When CrFe₄B₂Si [I4/mcm, #140] (at 5 GPa) is calculated with PBE, the magnetic moment is 0.72 μ_B/atom.
We ran PET-OMAD-S (machine-learned potential) on HfPtGe₂ [Pmn2₁, #31] and found that its formation energy per atom is -0.54 eV atom⁻¹.
We ran GW (G0W0@PBEsol) on zinc-blende ZnS [F-43m] and found that its calculated lowest direct band-gap energy E_dir is 3.325 eV. When it is measured, the band gap is 3.6 eV (sphalerite, at Γ).
When IrPt₂NiSi₄ [Pm, #6] is calculated with MACE-MPA-0 (machine-learned potential), the formation energy per atom is -0.66 eV atom⁻¹.
We ran HSE06@PBE on β-K2SO4-type Ba₂SiO₄ (at 3 GPa) and found that its calculated bandgap energy is 6.69 eV.
We ran LDA on tetragonal CsO2 [I4/mmm] (at 2 GPa) and found that its lowest Γ-point phonon frequency excluding acoustic modes (imaginary reported as negative) is 182.4 cm⁻¹.
When Ge₃ZrO₈ [P4̄m2, #115] (on the lattice of Hf3ZrO8) is calculated with r2SCAN (remark: doubtful: the gap is so narrow that the bands may be inverted), the direction-averaged hole mass mh (harmonic mean) is 0.235 m₀.
When InAlNSb [P3m1] (+1% uniaxial strain along [0001]) is calculated with PET-OMat-S (machine-learned potential), the lowest Γ-point phonon frequency excluding acoustic modes (imaginary reported as negative) is 57.78 cm⁻¹.
We ran MACE-MPA-0 (machine-learned potential) on TaTi₃Si₄ [Pmmm, #47] (-1.2% biaxial strain in the (100) plane) and found that its strain energy is 2.281 meV per atom and its half-trace of the in-plane stress tensor (compression negative) is -2.031 GPa.
We ran PBEsol on Ti₄Ru₅Ni [P4/mmm, #123] (-1.5% biaxial strain in the (110) plane) and found that its cell volume per atom is 13.5 Å³/atom.
When ordered Al₀.₅Ga₀.₅N [Pmma, #51] is calculated with LDA, the cell volume per atom is 14.7 Å³/atom.
When NbCu [R3̄m, #166] is calculated with PET-OMat-S (machine-learned potential) (remark: without LO-TO splitting), the highest optical phonon frequency at Γ is 221 cm⁻¹.
When RhCo₄Ni [P3m1, #156] (at 6 GPa) is calculated with PBEsol, the calculated bandgap energy is 0.00 eV.
We ran LDA on ordered Ti₀.₅Zr₀.₅O₂ [P4̄m2, #115] (on the lattice of HfZrO4) and found that its calculated lowest direct band-gap energy E_dir is 2.210 eV. Experimentally, unstrained Ti0.5Zr0.5O2 (alloy, Pbcn) has a band gap of 3.65 eV (diffuse reflectance at room temperature).
We ran PBE on a 2D form of SnMoS₄ and found that its average distance from each atom to its closest neighbor is 2.480 Å, its vertical height h between the lowest and highest atoms is 3.289 Å, its unit cell dimension a is 3.395 Å, its cell length b is 11.94 Å and its average of the 6 shortest interatomic distances from the Sn site is 2.618 Å.
When AlBNP [P6̄m2, #187] (-2% biaxial strain in the (0001) plane) is calculated with PBE+D3(BJ) (remark: doubtful: the gap is so narrow that the bands may be crossed or inverted), the calculated bandgap energy is 0.10 eV.
We ran LDA on HfVGeO6 [P3m1] (at 10 GPa) and found that its magnetic moment is 0.11 μ_B/atom.
When Li₄CuF₅ [I4/mmm, #139] is calculated with optB88-vdW, the density of states within about 0.2 eV of the Fermi energy is 0.070 states/eV per atom.
When CoPt [Pm-3m] is calculated with SCAN, the density of states within about 0.2 eV of the Fermi energy is 0.668 states/eV per atom, the average vF is 4.604 10⁵ m/s, the spin polarization near EF is -74.83 % and the largest atomic spin magnetic moment is 2.194 Bohr magnetons. In the lab, CoPt (P4/mmm) shows an ordered moment of 1.7 μB (powder, for Co, neutron diffraction).
When HfMoO₅ [Pm, #6] (+3% uniaxial strain along [100]) is calculated with PBE, the cell volume per atom is 14.1 Å³/atom.
When MgSnZn₂O₄ [P4̄2m, #111] is calculated with GLLB-SC, the conduction-band effective mass is 0.54 m₀.
We ran PBE+U on AgNiGaF₆ [P3̄1c, #163] and found that its magnetic moment is 0.22 μ_B/atom.
When ordered GaSb₀.₂₅As₀.₇₅ [P4̄3m, #215] is calculated with r2SCAN, the modulus of rigidity (Hill average) is 43.26 GPa, the aggregate Young's modulus Y (VRH) is 106.8 GPa, the C11 is 107.9 GPa, the C12 is 46.57 GPa and the C44 is 54.51 GPa.
We ran optB88-vdW on CaIrO3 [Cmcm] (at 8 GPa) (remark: doubtful) and found that its magnetic moment is 0.04 μ_B/atom. In experiments on CaIrO3 (Cmcm) at ambient pressure, the saturation moment per atom is 0.008 μB (polycrystal, 5 K, SQUID magnetometry).
We ran PBE on La₂CoAlO₆ [P4/mmm, #123] (remark: doubtful: the k-mesh, or the interpolation on it, may be too coarse) and found that its magnetic moment is 0.02 μ_B/atom.
When Pd₆Ge₂Si [P6̄, #174] (+1.5% biaxial strain in the (0001) plane) is calculated with PBEsol, the cell volume per atom is 14.5 Å³/atom.
When ordered AlP₀.₅As₀.₅ [P4̄m2, #115] (+2% uniaxial strain along [110], other dimensions held) is calculated with MACE-MPA-0 (machine-learned potential), the strain energy is 3.401 meV per atom and the σ (uniaxial, tension positive) is 2.466 GPa.
When ordered W₀.₂₅Mo₀.₇₅Se₂ [P6̄m2, #187] is calculated with PBE (remark: doubtful: it includes the strain energy of another functional's geometry), the formation energy per atom is -0.63 eV atom⁻¹.
When CsRbGe2Cl6 [Pm] (+1.6% uniaxial strain along [100], other dimensions held) is calculated with PBEsol (remark: doubtful), the conduction-band effective mass is 1.20 m₀.
When InBAl₂P₄ [Pm, #6] is calculated with r2SCAN (remark: doubtful: it includes the strain energy of another functional's geometry), the formation energy per atom is -0.39 eV atom⁻¹.
We ran PBE+D4 on GaAlAsSb [R3m] and found that its incompressibility is 59 GPa.
We ran PET-MAD-S 1.6 (machine-learned potential) on TiNbAl₄ [P2, #3] and found that its cell volume per atom is 16.5 Å³/atom.